r²SCAN predicts that EuMgSb (I4/mmm, tetragonal) has a volume per atom of 27.8 Å^3/atom.

HSE gives TaRh (Pmma, orthorhombic) a volume per atom of 15.5 Å^3/atom.

Measurements on AgGaTe2 (I-42d) find a volume of 29.51 Å³/atom (diffraction). optB86b-vdW predicts that AgGaTe$_2$ (P$\bar{4}$m2, tetragonal) has a volume per atom of 30.8 Å^3/atom.

rev-vdW-DF2 gives Bi$_3$SbTe$_6$ (R$\bar{3}$m, rhombohedral) (R-3m order with 0% unlike pairs) a volume per atom of 34.2 Å^3/atom.

r²SCAN predicts that MgHfBi (P4/nmm, tetragonal) has a volume per atom of 23.8 Å^3/atom.

r²SCAN gives TaRuFeAl (F$\bar{4}$3m, cubic) a volume per atom of 13.7 Å^3/atom.

In the lab, Ni3S4 (Fd-3m) shows a volume of 16.05 Å³/atom (diffraction). DFT-LDA gives Ni$_3$S$_4$ (C2/m, monoclinic) a volume per atom of 13.3 Å^3/atom.

Measurements on TiIr3 (Pm-3m) at ambient pressure find a volume of 14.36 Å³/atom (diffraction). TPSS gives L12 TiIr$_3$ (at 2 GPa) a volume per atom of 14.3 Å^3/atom.